Formula; Symmetry; System; measured; Functional; Remark; Result
SnPbMg2Se2Te2; P3m1; under biaxial strain of -1% in the (0001) plane; -; DFT-HSE06; -; "theoretical minimum direct band gap 1.982 eV; median ħω of optical transitions 4.585 eV; strain energy E_s 1.256 meV atom⁻¹; average in-plane stress (tensile positive) -0.748 GPa"
Lu2SSe2; Immm; -; -; CAM-B3LYP; -; theoretical minimum direct band gap 5.200 eV
paraelectric LN; -; -; LiNbO3 (R3c): smallest direct gap = 4.3 eV (single crystal, 298 K, direct transition); r²SCANh; -; theoretical minimum direct band gap 3.920 eV
BaSbSe2F; P2_1/c; -; -; DD-RSH-CAM; -; theoretical minimum direct band gap 2.526 eV
potassium hexafluorostannate(IV); Fm-3m; -; -; vdW-DF-cx; -; theoretical minimum direct band gap 5.705 eV
C10H6Cl2N2S2; P-1; -; -; HSE06+D3; -; theoretical minimum direct band gap 3.496 eV
CsBiCl6; R-3m; -; -; DFT-HSE06; -; theoretical minimum direct band gap 1.992 eV
calcium orthovanadate; C2/m; uniaxial strain ∥ [010]: -0.75%; unstrained Ca3V2O8 (R3c): optical gap = 3.55 eV (powder, UV-vis diffuse reflectance onset); DFT-HSE06; -; theoretical minimum direct band gap 5.231 eV
MgCl2; -; sheet, +0.5% biaxial strain in its plane; -; evGW0@r²SCAN; doubtful; theoretical minimum direct band gap 10.29 eV
C10H10O4Se2; P-1; constrained to the C10H10O4S2 lattice; -; HSE06+D3; -; "theoretical minimum direct band gap 3.936 eV; hole eff. mass (directional harmonic avg.) 1.282 mₑ"
GeAsSe; Pnna; -; -; CAM-B3LYP; -; theoretical minimum direct band gap 5.239 eV
Pb7SnTe8; Fm-3m; -; -; GW (G₀W₀@r²SCAN); -; theoretical minimum direct band gap 0.702 eV
GeBr3; R-3; -; -; DD-RSH-CAM; -; theoretical minimum direct band gap 5.548 eV
K2Cd2STeSe; Cm; +1.5% biaxial strain in (001), no Poisson relaxation; -; DFT-HSE06; -; "theoretical minimum direct band gap 2.168 eV; strain energy E_s 1.472 meV atom⁻¹; average in-plane stress (tensile positive) 0.626 GPa"
CdZn5S5Se; P3m1; -; -; DFT-PBEsol; -; theoretical minimum direct band gap 1.357 eV
PbSnS2; Amm2; +1% biaxial strain in (001), no Poisson relaxation; -; DFT-HSE06; -; theoretical minimum direct band gap 1.360 eV
C6H8Cl2N2Pd; P2/c; -; -; DFT-HSE06; -; "theoretical minimum direct band gap 3.116 eV; hole eff. mass (directional harmonic avg.) 1.106 mₑ"
ZnGa2AsPO7; R3; -; -; sX-LDA; -; theoretical minimum direct band gap 3.806 eV
C3H6N8O; P2_1/c; external pressure of 2 GPa; -; r²SCANh; -; theoretical minimum direct band gap 4.009 eV
As2Se3; C2/m; -1% uniaxial strain along [010]; unstrained As2Se3 (phase not stated): smallest direct gap = 2.2 eV (single crystal, optical absorption and photoconduction); vdW-DF2; -; theoretical minimum direct band gap 0.717 eV
PbCd4Se5; I-4; -; -; DFT-HSE06; -; theoretical minimum direct band gap 2.427 eV
Ag6Ge2O7; P2_1; uniaxial strain ∥ [001]: +2%; -; DFT-HSE06; -; "theoretical minimum direct band gap 1.425 eV; strain energy E_s 0.506 meV atom⁻¹; uniaxial stress (+ tensile, − compressive) 0.547 GPa"
Rb2CaHgF6; Fm-3m; -; -; DFT-HSE06; -; "theoretical minimum direct band gap 5.610 eV; hole eff. mass (directional harmonic avg.) 1.621 mₑ"
carbon disulphide; Cmce; under biaxial strain of +1.5% in the (010) plane; -; HSE06+D3; -; "theoretical minimum direct band gap 4.323 eV; strain energy E_s 0.086 meV atom⁻¹; average in-plane stress (tensile positive) 0.067 GPa"
C12H16CdN2S8; C2/m; -; -; DSH; -; theoretical minimum direct band gap 3.630 eV
vacancy-ordered double perovskite cesium chloroplatinate; Fm-3m; ε = +1.6% along [110], all other strain components zero; unstrained Cs2PtCl6 (Fm-3m): optical gap = 2.16 eV (powder); GW (G₀W₀@r²SCAN); -; theoretical minimum direct band gap 4.591 eV
Al2GeSe; I-42d; -2.4% biaxial strain in (001), no Poisson relaxation; -; DFT-HSE06; -; "theoretical minimum direct band gap 1.994 eV; hole eff. mass (directional harmonic avg.) 0.459 mₑ; strain energy E_s 13.18 meV atom⁻¹; average in-plane stress (tensile positive) -3.738 GPa"
tetragonal calcium titanium oxide; I4/mcm; -; CaTiO3 (orthorhombic perovskite, Pnma): smallest direct gap = 3.5 eV (Gamma-Gamma, approximate); DFT-PBEsol; -; theoretical minimum direct band gap 2.369 eV
InAl3As2P2; P3m1; -0.5% uniaxial strain along [11-20]; -; DFT-HSE06; -; "theoretical minimum direct band gap 2.405 eV; hole eff. mass (directional harmonic avg.) 0.327 mₑ; strain energy E_s 0.205 meV atom⁻¹; uniaxial stress (+ tensile, − compressive) -0.576 GPa"
sodium octafluorotantalate; C2/c; external pressure of 2 GPa; -; DFT-PBEsol; -; theoretical minimum direct band gap 5.206 eV
Rn; Im-3m; -; -; DD-r²SCANH; -; theoretical minimum direct band gap 8.273 eV
YInTeSe; R3m; -; -; DFT-HSE06; -; theoretical minimum direct band gap 1.629 eV